{"compound": "Rb₄SeSO₆", "space_group": "No. 156", "method": "r2SCAN", "Γ-point frequency of the computational cell's topmost phonon branch [cm⁻¹]": 954.9}
{"compound": "wurtzite MgTe", "system": "at 3 gigapascals", "method": "HSE06", "atomic volume [Å³/atom]": 31, "expt.": "MgTe (P63mc) at ambient pressure: volume 33.00 Å³/atom (diffraction)"}
{"compound": "ordered SnSe₁.₇₅S₀.₂₅", "space_group": "No. 8", "method": "r²SCAN+rVV10", "formation energy per atom [eV/atom]": -0.5}
{"compound": "rutile NbO₂", "method": "MS-PBEl", "DOS within ~0.2 eV of EF [states/eV per atom]": 0.439}
{"compound": "Y-Ag-Zn compound YAg₂Zn₂", "space_group": "No. 139", "method": "PET-OMat-S (machine-learned potential)", "remark": "without LO-TO splitting", "highest phonon wavenumber at q = 0 (without LO–TO splitting) [cm⁻¹]": 226}
{"compound": "Cd₄SnS₅ (cadmium tin sulfide)", "space_group": "No. 139", "system": "at 1 gigapascals", "method": "MS0", "atomic volume [Å³/atom]": 21}
{"compound": "Y-Pt-Ni compound Y₃PtNi₂", "space_group": "No. 123", "method": "LDA", "DOS within ~0.2 eV of EF [states/eV per atom]": 0.653}
{"compound": "InTaF₆ (indium tantalum fluoride)", "space_group": "No. 166", "method": "G0W0+BSE", "lowest direct exciton binding energy [eV]": 1.177, "E_opt (first bright exciton) [eV]": 6.627, "n_BSE(589 nm)": 1.646}